First-principles data

AgLaBaS2Se in Cmcm, #63 / PET-MAD-S 1.6 (machine-learned potential) / mean atomic volume 27.8 A^3/atom
RbYTe2 in R-3m / DFT-r2SCAN / mean atomic volume 37.6 A^3/atom
FeSnF6 (iron tin fluoride) in R-3, #148 / r2SCAN+rVV10 / mean atomic volume 13.0 A^3/atom [expt.: volume = 14.09 Å³/atom (diffraction)]
Nb3IrRu2 intermetallic in P4/mmm, #123 / DFT-PBEsol / mean atomic volume 15.6 A^3/atom
SrPbHf2O6 (strontium lead hafnium oxide) in Imm2, #44 / DFT-r2SCAN / mean atomic volume 13.7 A^3/atom
YZn3Al4 intermetallic in P4/mmm, #123 / PET-MAD-S 1.6 (machine-learned potential) / mean atomic volume 17.8 A^3/atom
TiZnCu2S2Se2 in Fmm2, #42 / DFT-PBEsol / mean atomic volume 19.8 A^3/atom
Hf3Ti2In intermetallic in Cmmm, #65 / AM05 / mean atomic volume 19.8 A^3/atom
Ba3Sc4O9 in R-3, +3% biaxial strain in the (11-20) plane / r2SCAN+rVV10 / mean atomic volume 14.9 A^3/atom
alpha-Mg2C3 / rev-vdW-DF2 / mean atomic volume 12.7 A^3/atom
Mg2Y2HgAu3 intermetallic in I4mm, #107 / PET-MAD-S 1.6 (machine-learned potential) / mean atomic volume 21.1 A^3/atom
SiH3Br in Cmc2_1, #36, P = 4 GPa / MACE-MPA-0+D3(BJ) (machine-learned potential) / mean atomic volume 13.8 A^3/atom
Cs2Na2TiTe4 (cesium sodium titanium telluride) in C222, #21 / DFT-r2SCAN / mean atomic volume 43.3 A^3/atom
orthorhombic BeSiN2 in Pna21, at 2.5 GPa / DFT-r2SCAN / mean atomic volume 8.2 A^3/atom [expt.: BeSiN2 (Pna21) at ambient pressure: volume = 8.36 Å³/atom (diffraction)]
MgAl2Se4 (magnesium aluminum selenide) in I-42m, #121 / DFT-PBEsol / mean atomic volume 24.7 A^3/atom
Zn6In2N (zinc indium nitride) in Fm-3m, #225 / SOGGA / mean atomic volume 15.3 A^3/atom